DFT results

Q: What does optB86b-vdW give for MgZn2Nb in P4/mmm, tetragonal?
A: The volume is 16.1 Å³/atom.

Task: estimate the MACE-MPA-0 (machine-learned potential) result for La3In2Ge in P-3m1.
Answer: volume 29.2 Å³/atom

Q: What does BEEF-vdW give for Li2SrO2 in I4_1/amd, tetragonal?
A: The volume is 14.2 Å³/atom.

Measurements on Na (Im-3m) find a volume of 39.49 Å³/atom (293 K, diffraction).
Q: What does PBEsol give for bcc sodium?
A: The volume is 36.3 Å³/atom.